According to r²SCAN+rVV10, Ag2InGaTe4 [I-42m] has a V/N of 31.7 A^3/atom.
At the DFT (r2SCAN) level, LuCu2O4 [I41/a] shows a V/N of 10.5 A^3/atom.
According to DFT (r2SCAN), La3Cr2N6 [I4/mmm] has a V/N of 13.5 A^3/atom.
At the r²SCAN+U level, BaCeI4 [C2/c] shows a V/N of 42.3 A^3/atom. Experimentally, BaCeI4 (C2/c) has a volume of 40.05 Å³/atom (diffraction).
According to r²SCAN+U, CaNiF5 [C2/c] has a V/N of 13.6 A^3/atom.
At the DFT (r2SCAN) level, HfNb3O6 [R-3] shows a V/N of 14.0 A^3/atom.
At the r²SCAN+U+rVV10 level, Cs3Fe2Cl9 [P-3m1] shows a V/N of 27.5 A^3/atom. Experimentally, Cs3Fe2Cl9 (P63/mmc) has a volume of 28.79 Å³/atom (diffraction).
At the DFT (r2SCAN) level, YSF [P63/mmc] shows a V/N of 19.8 A^3/atom. Experimentally, it has a volume of 19.75 Å³/atom (diffraction).
At the r²SCAN+rVV10 level, Tl2Pb(SeO4)2 [R-3m] shows a V/N of 16.0 A^3/atom.
At the DFT (r2SCAN) level, Ag3PSe4 [P-43n] shows a V/N of 23.9 A^3/atom.
At the r²SCAN+rVV10 level, W3MoSe4S4 [P-6m2] shows a V/N of 19.3 A^3/atom.
At the DFT (r2SCAN) level, LiLa4AuO8 [Cmmm] shows a V/N of 14.8 A^3/atom. As measured, it has a volume of 14.80 Å³/atom (diffraction).
At the r²SCAN+rVV10 level, CsCuNpS3 [Cmcm] shows a V/N of 25.9 A^3/atom. In the lab, CsCuNpS3 (Cmcm) shows a volume of 25.55 Å³/atom (100 K, diffraction).
According to DFT (r2SCAN), Ag2SiS3 [Cc] has a V/N of 21.2 A^3/atom.
According to r²SCAN+U, PdCrSbO6 [P42nm] has a V/N of 10.7 A^3/atom.
At the DFT (r2SCAN) level, strontium zinc oxysulfide [P63mc] shows a V/N of 19.2 A^3/atom.
According to r²SCAN+rVV10, tantalum disulfide [P63/mmc] has a V/N of 21.3 A^3/atom. Experiment gives it a volume of 19.18 Å³/atom (diffraction).
According to DFT (r2SCAN), U2RhC2 [I4/mmm] has a V/N of 15.2 A^3/atom.
At the DFT (r2SCAN) level, SrNb2O6 [C2/m] shows a V/N of 14.7 A^3/atom. In experiments on SrNb2O6 (P21/c), the volume is 13.18 Å³/atom (diffraction).
At the DFT (r2SCAN) level, xenotime terbium phosphate shows a V/N of 12.1 A^3/atom. Measurements on it find a volume of 12.13 Å³/atom (diffraction).
At the DFT (r2SCAN) level, Bi2RuO6 [P42/mnm] shows a V/N of 13.8 A^3/atom.
According to r²SCAN+rVV10, potassium bismuth sulfide [R-3m] has a V/N of 26.8 A^3/atom. When KBiS2 (R-3m) is measured, the volume is 27.18 Å³/atom (293 K, diffraction).
At the DFT (r2SCAN) level, Sr2PdTiO6 [I4/m] shows a V/N of 12.0 A^3/atom.
According to DFT (r2SCAN), Cu2MgSiTeSe3 [Cm] has a V/N of 23.3 A^3/atom.
At the DFT (r2SCAN) level, Ba2SrO3 [P-3m1] shows a V/N of 19.9 A^3/atom.
According to DFT (r2SCAN), IrSbS [Pca21] has a V/N of 18.7 A^3/atom. In experiments on it, the volume is 18.23 Å³/atom (diffraction).
According to DFT (r2SCAN), La3AuSiS7 [P63] has a V/N of 23.1 A^3/atom.
At the DFT (r2SCAN) level, LuBiO2 [R-3m] shows a V/N of 17.5 A^3/atom.
According to DFT (r2SCAN), Hf5Al2C3 [R-3m] has a V/N of 15.8 A^3/atom.
According to DFT (r2SCAN), Sr3Lu4O9 [R32] has a V/N of 15.3 A^3/atom.
At the r²SCAN+U+rVV10 level, MnGa2Cl8 [Pc] shows a V/N of 25.5 A^3/atom.
According to r²SCAN+U, MnGaRhO6 [P42nm] has a V/N of 9.9 A^3/atom.